compound, space group, system, method, remark, result, experiment
caesium tetrachloroferrate(III), "Pnma, no. 62", "neutral Cl interstitial (Cl_i), 24-atom cell", PBEsol+U+SOC, -, computed energy gap between occupied and unoccupied states 0.553 eV, -
fcc nickel, -, "(111) surface plane, 8.0 Å film", DFT-r2SCAN, doubtful: it includes the strain energy of another functional's geometry, surface energy per unit area 2.1 J m-2, Ni (Fm-3m): mean surface energy 2.28 J/m² (solid-vapor surface)
K5RbAs2, "P3m1, no. 156", "(11-20) surface plane, 11.5 Å film", DFT-PBEsol, -, IP 2.4 eV, -
CrMoTa2N4, "P-6m2, no. 187", "(11-20) surface plane, 7.1 Å film", DFT-PBEsol, -, WF 4.2 eV, -
dititanium trisulfide, "R-3, no. 148", "Ru atom occupying a Ti lattice site (RuTi) (site 2 of 3), 1 in 12", DFT-r2SCAN, -, a 5.934 Å; c 17.29 Å; mean distance between the dopant and its 6 nearest neighbours 2.429 Å; lattice volume change on a per-atom basis -0.528 %, -
NiCoPd2Ge2, "P-4m2, no. 115", -, DFT-r2SCAN, -, mean density of states in a window of roughly ±0.4 eV centred on EF 0.464 states/eV per atom; ΔE_mix vs. P4/nmm PdNiGe and P4/nmm PdCoGe -3.240 meV per atom, -
In6P5As, C2, "(100) surface, 18.8 Å film", HISS, doubtful: it includes the strain energy of another functional's geometry, surface energy per unit area 0.8 J m-2, -
Ca3SiO, "Imma, no. 74", -, DFT-r2SCAN, -, mean atomic volume 21 Å^3/atom, Ca3SiO (Pnma): volume 20.98 Å³/atom (diffraction)